U2ScNi9 in R3m, #160 by r2SCAN → volume 13 Å³/atom
Ba3Ag4Sn4 in Immm by r²SCAN+rVV10 → volume 29 Å³/atom
CsErZnTe3 in Cmcm by r²SCAN+rVV10 → volume 35 Å³/atom [lab value: volume = 35.01 Å³/atom (153 K, diffraction)]
AlTi4N3 in P63/mmc, #194 by r2SCAN → volume 11 Å³/atom [lab value: volume = 11.33 Å³/atom (diffraction)]
CaNi27Si26 in Pm-3m, #221 by r2SCAN → volume 11 Å³/atom
Zr6O in P2221, #17 by r2SCAN → volume 20 Å³/atom
ordered Zr0.75Ti0.25N in R-3m, #166 by r²SCAN+rVV10 → volume 11 Å³/atom
Ba4ZrO6 in R-3c, #167 by r2SCAN → volume 18 Å³/atom
Cs2TaNiS4 in C2/c, #15 by r²SCAN+rVV10 → volume 30 Å³/atom
wolframite-type scandium orthotantalate in P2/c, #13 by PBE0 → volume 12 Å³/atom
CaCdBi2 in P4/nmm, #129 by r²SCAN+rVV10 → volume 29 Å³/atom
La2IrO6 in P21/c by PBEsol → volume 14 Å³/atom
CaNbB4 in P6/mmm, #191 by PBEsol → volume 10 Å³/atom
CoSn3Ge8Te12 in P1, #1 by r²SCAN+rVV10 → volume 28 Å³/atom
Y2ZrO5 in P21/c, #14 by r2SCAN → volume 13 Å³/atom
Y6Pd2Zn in Immm, #71 by r2SCAN → volume 26 Å³/atom